First-principles data

Li<sub>2</sub>Mn<sub>3</sub>GaO<sub>8</sub> (lithium manganese gallium oxide) (#166)
functional: HSE06
computed E<sub>gap</sub>: 0.00 eV

TiMoN2 (P-6m2), +2% biaxial strain in the (0001) plane
functional: revPBE
computed E<sub>gap</sub>: 0.00 eV

ordered SrHf<sub>0.5</sub>Zr<sub>0.5</sub>N<sub>2</sub> (#12), +4.5% uniaxial deformation along [100], cell otherwise fixed
functional: HSE06@PBE
computed E<sub>gap</sub>: 1.20 eV

Co2P (Fm-3m), +1.5% biaxial strain in the (001) plane
functional: LDA
computed E<sub>gap</sub>: 0.00 eV

WMoS4, sheet, +1% biaxial strain in its plane
functional: HSE06
computed E<sub>gap</sub>: 2.25 eV

As<sub>2</sub>SeTe<sub>2</sub> (#166)
functional: HSE06
computed E<sub>gap</sub>: 0.55 eV
measured: As2SeTe2 (amorphous): optical gap = 0.89 eV (optical absorption edge)

arsenic trisulfide (As<sub>2</sub>S<sub>3</sub>) (#2)
functional: HSE06@PBE
computed E<sub>gap</sub>: 2.38 eV
measured: As2S3 (amorphous): optical gap = 2.4 eV (Tauc gap, bulk glass, approximate)

rutile hafnium oxide (#136)
functional: WC
computed E<sub>gap</sub>: 3.95 eV
measured: HfO2 (phase not stated): band gap = 5.8 eV (approximate)

Sr2Pt2Cd (Immm), +6.75% shear strain between [100] and [010]
functional: r²SCAN
computed E<sub>gap</sub>: 0.00 eV

β-gallium(II) sulfide (#194)
functional: PBE+D4
computed E<sub>gap</sub>: 1.49 eV
measured: band gap = 2.55 eV (derivative of transmittance and reflectance spectra)

LiRhF<sub>6</sub> (lithium rhodium fluoride) (#148)
functional: PBE
computed E<sub>gap</sub>: 0.00 eV

GaAlWO<sub>6</sub> (gallium aluminum tungsten oxide) (#113)
functional: HSE06@PBE
computed E<sub>gap</sub>: 3.23 eV

Sr3HfRuO7 (I4mm), -0.8% biaxial strain in the (001) plane
functional: PBE
computed E<sub>gap</sub>: 0.00 eV

ScInGa<sub>2</sub>O<sub>6</sub> (scandium indium gallium oxide) (#146), -0.5% isotropic strain within the (0001) plane
functional: LDA
computed E<sub>gap</sub>: 3.05 eV

ordered InAl<sub>0.5</sub>Ga<sub>0.5</sub>O<sub>3</sub> (#146), +2% isotropic strain within the (0001) plane
functional: HSE06@PBE
computed E<sub>gap</sub>: 3.49 eV

MgCdBaTeO<sub>6</sub> (#216)
functional: GW (G0W0 from PBEsol)
computed E<sub>gap</sub>: 1.25 eV